DFT results

With hybrid DFT (HSE06), we obtain for BeHgSi2N4 (C222) a DOS within ~0.2 eV of EF of 0.094 states/eV per atom. With DFT (r2SCAN), we obtain for tetragonal In₂ZnRh₄Fe (P4/mmm, #123) a magnetic moment of 0.56 μB/atom. Calculations on monoclinic Cu₁₀Pd₄CoFe (C2/m, #12) with DFT (PBEsol) yield a crystal density of 9.899 g/cc, a nearest-neighbor distance averaged over all atoms of 2.495 Å, an a of 5.610 Å, a lattice constant b of 15.40 Å, a lattice parameter c of 5.143 Å and a conventional unit cell angle β of 117.4 °. Calculations on triclinic HgCdMg₄Se₆ (P1, #1) with hybrid DFT (HSE06) yield a calculated minimum direct band gap of 2.479 eV. With TM, we obtain for BaRu3Cu2 (P6/mmm) a formation energy from the elements of 0.45 eV atom⁻¹. With hybrid DFT (HSE06), we obtain for tetragonal Ni₂Rh₄Ti₂B (I4/mmm, #139) (-1% uniaxial strain parallel to [110]) a DOS within ~0.2 eV of EF of 0.463 states/eV per atom, an energy difference ΔE with respect to the unstrained lattice of 0.741 meV per atom and a uniaxial tensile stress (negative in compression) of -2.112 GPa. Calculations on rhombohedral Hg₃Cd₂S₅ (R3m, #160) (-1.2% uniaxial strain parallel to [11̄00]) with PET-MAD-S 1.6 (machine-learned potential) yield a mean atomic volume of 25.8 Å³/atom. With DFT (r2SCAN), we obtain for orthorhombic Ti₂WHfSi₄ (Pmm2, #25) (under 9 GPa pressure) a mean atomic volume of 14.6 Å³/atom. With hybrid DFT (HSE06), we obtain for CdAs2 (I4122) (+2% biaxial strain in the (110) plane, other dimensions held) a threshold energy for strong absorption (10 per micrometer) of 2.085 eV, a reflectance (589 nm) of 37.17 %, a n at 589 nm of 4.062, an extinction coefficient κ (λ = 589 nm) of 0.488, a n at 193 nm of 1.438 and an extinction coefficient κ (λ = 193 nm) of 2.197. Calculations on orthorhombic SnGe₂SSe₂ (Imm2, #44) with MACE-MPA-0 (machine-learned potential) yield a mean atomic volume of 24.3 Å³/atom. With hybrid DFT (HSE06), we obtain for orthorhombic tin dioxide (SnO₂) (Pbca, #61) a calculated minimum direct band gap of 3.022 eV. As measured, SnO2 (rutile, P42/mnm) has a band gap of 3.8 eV (powder, UV-vis-NIR diffuse reflectance). With HSE12s, we obtain for tetragonal Al₄Co₂AgRu (I4/mmm, #139) a mean atomic volume of 12.7 Å³/atom.